r²SCAN+D3(BJ)+SOC gives orthorhombic UBC (#63) (+2.4% biaxial strain in the (001) plane) a volume of 12 Å³ per atom.
LDA gives Sc2In3YSb6 (P3m1) a volume of 26 Å³ per atom.
HSE06+D3(BJ) gives tetragonal Na2Y2SbCl5 (#139) (at 1 GPa) a calculated band gap of 0.7 eV.
rMS-RPBEl predicts that CaCuAs (I41md) has a density of states within about 0.2 eV of the Fermi level of 0.276 states/eV per atom and an energy relative to the P63/mmc structure of 56.29 meV/atom.
rVV10 gives triclinic C16H4F6P2Se2 (#2) (at 6 GPa) an electron effective mass of 2.49 electron masses.
GGA-PBEsol predicts that cubic intermetallic HfZrNiCo (#216) has a formation energy of -0.4 eV per atom.
PET-OMat-S (machine-learned potential) gives MgScSi6 (P4/mmm) a lowest optical phonon at the zone centre (negative if imaginary) of 36.64 cm⁻¹.
When ScCo2 (Fd-3m) is measured, the formation enthalpy is -97.49 kJ/mol (powder, direct synthesis calorimetry). r²SCAN predicts that ScCo2 (Fd-3m) (spins ferromagnetic) (remark: doubtful: it includes the strain energy of another functional's geometry) has a formation energy of -0.3 eV per atom.
GGA-PBEsol predicts that cubic intermetallic Co7Au (#225) has a formation energy of 0.1 eV per atom.
HSE gives trigonal strontium cobalt palladium oxide SrCoPdO6 (#163) a calculated band gap of 0.0 eV.
In experiments on unstrained Al4SiC4 (P63mc), the volume is 11.20 Å³/atom (298 K, diffraction). SevenNet-l3i5 (machine-learned potential) predicts that α-Al4SiC4 (-2% uniaxial strain along [0001]) has a volume of 11 Å³ per atom.
SevenNet-l3i5 (machine-learned potential) gives trigonal intermetallic Ti5Co7 (#164) a shear modulus (Hill average) of 49.56 GPa, a Young's modulus (Hill average) of 137.0 GPa, an elastic constant C11 of 279.4 GPa, an elastic constant C12 of 145.4 GPa, an elastic constant C13 of 146.0 GPa and an elastic constant C33 of 309.8 GPa.
PET-OMat-S (machine-learned potential) predicts that rhombohedral cadmium tin selenide Cd4SnSe5 (#166) has a volume of 25 Å³ per atom.
GGA-PBEsol gives tetragonal intermetallic KSrBi (#129) a formation energy of -0.7 eV per atom.
HSE gives tetragonal copper aluminum germanide Cu6AlGe (#123) a lowest optical phonon at the zone centre (negative if imaginary) of 112.2 cm⁻¹.
HSE predicts that monoclinic Ir2BiAsS2 (#4) has a calculated smallest direct gap of 2.015 eV and a hole mass (harmonic mean over directions) of 0.410 m_e.
MACE-MPA-0 (machine-learned potential) predicts that orthorhombic zirconium lead carbide Zr3PbC (#63) (remark: without LO-TO splitting) has a highest zone-center phonon of 376 cm⁻¹.
GGA-PBEsol gives tetragonal Rb2CaCl2I2 (#139) a hole mass (harmonic mean over directions) of 1.191 m_e, a shear modulus (Hill average) of 7.96 GPa, a Young's modulus (Hill average) of 20.61 GPa, an elastic constant C11 of 42.38 GPa and an elastic constant C12 of 9.98 GPa.
vdW-DF-C09 predicts that cubic indium calcium germanide In2CaGe (#225) (remark: without LO-TO splitting) has a highest zone-center phonon of 168 cm⁻¹.
Measurements on unstrained Ag (phase not stated) find a band gap of 0 eV (a metal, no gap). SCC-DFTB (tight binding) gives 4H hexagonal Ag (-1% uniaxial strain along [0001]) a calculated band gap of 0.0 eV.
r²SCAN+D3(BJ) gives Al6Te2Se3S (P3m1) an electron effective mass of 0.44 electron masses.
GGA-PBEsol gives monoclinic YLuGe2O7 (#5) a formation energy of -2.6 eV per atom.
PET-MAD-S 1.6 (machine-learned potential) gives tetragonal intermetallic Ba3NaMg4 (#123) (remark: without LO-TO splitting) a highest zone-center phonon of 164 cm⁻¹.
LDA gives rhombohedral yttrium selenide Y8Se3 (#166) a density of states within about 0.4 eV of the Fermi level of 1.093 states/eV per atom.